- intermetallic AgNiZn [P-62m]: SevenNet-0 (machine-learned potential) elastic modulus C44 35.78 GPa, Poisson's ratio (Hill) 0.426, polycrystalline longitudinal sound velocity 3.946 km s⁻¹, polycrystalline transverse sound velocity 1.415 km s⁻¹, θD^el 196.3 K
- ordered Hf0.5Zr0.5N [P-6m2]: SevenNet-l3i5 (machine-learned potential) elastic modulus C44 118.6 GPa, Poisson's ratio (Hill) 0.286, polycrystalline longitudinal sound velocity 6.581 km s⁻¹, polycrystalline transverse sound velocity 3.604 km s⁻¹, θD^el 523.0 K
- Mg2MnRhNi4C2 [I4/mmm]: PET-OMat-S (machine-learned potential) (remark: not the ground state) elastic modulus C44 75.04 GPa
- ordered ZnS0.6Te0.4 [R3m]: Stillinger-Weber (force field) elastic modulus C44 27.66 GPa, Poisson's ratio (Hill) 0.338, polycrystalline longitudinal sound velocity 5.614 km s⁻¹, polycrystalline transverse sound velocity 2.775 km s⁻¹, θD^el 324.0 K
- fcc Ir [Fm-3m]: DFT-PBE elastic modulus C44 255.2 GPa; vs observed: C44 256 GPa (single crystal, 300 K)
- ScSbSe2Te [R3m]: PET-OMAD-S+D3(BJ) (machine-learned potential) elastic modulus C44 46.72 GPa
- ordered Sn0.2Ge0.2Si0.6 [R3m]: MACE-MPA-0 (machine-learned potential) elastic modulus C44 26.49 GPa
- magnesium gallium antimonide MgGa2Sb2 [R-3m]: MACE-MPA-0 (machine-learned potential) elastic modulus C44 11.94 GPa
- SiMoN2 [R-3m]: MACE-MPA-0 (machine-learned potential) elastic modulus C44 71.00 GPa, Poisson's ratio (Hill) 0.328, polycrystalline longitudinal sound velocity 8.265 km s⁻¹, polycrystalline transverse sound velocity 4.186 km s⁻¹, θD^el 664.3 K
- tin zirconium hafnium oxide Sn2ZrHfO6 [R3m]: MACE-MPA-0 (machine-learned potential) elastic modulus C44 36.49 GPa
- ordered VSe0.5S0.5 [P-6m2]: MACE-MPA-0 (machine-learned potential) (remark: not the ground state; doubtful: it relaxed to a cell whose proportions differ from the given one's by over 8%) elastic modulus C44 108.1 GPa
- Li2SrHfGe2 [P-62m]: PET-MAD-S 1.6+D3(BJ) (machine-learned potential) elastic modulus C44 58.92 GPa, Poisson's ratio (Hill) 0.186, polycrystalline longitudinal sound velocity 4.463 km s⁻¹, polycrystalline transverse sound velocity 2.773 km s⁻¹, θD^el 336.3 K
- indium gallium aluminum antimonide In2GaAlSb4 [P-4m2]: SevenNet-l3i5 (machine-learned potential) elastic modulus C44 17.41 GPa, Poisson's ratio (Hill) 0.318, empirical Vickers hardness estimate 2.232 GPa, polycrystalline longitudinal sound velocity 3.299 km s⁻¹, polycrystalline transverse sound velocity 1.704 km s⁻¹, θD^el 176.8 K
- ZrSiO4 [P-421m]: MACE-MPA-0 (machine-learned potential) elastic modulus C44 116.8 GPa
- CdZn5S5Se [P3m1]: Stillinger-Weber (force field) elastic modulus C44 27.95 GPa, Poisson's ratio (Hill) 0.327, polycrystalline longitudinal sound velocity 5.267 km s⁻¹, polycrystalline transverse sound velocity 2.671 km s⁻¹, θD^el 322.5 K
- intermetallic Li2AgSn [Fm-3m]: RPBE elastic modulus C44 39.06 GPa, Poisson's ratio (Hill) 0.287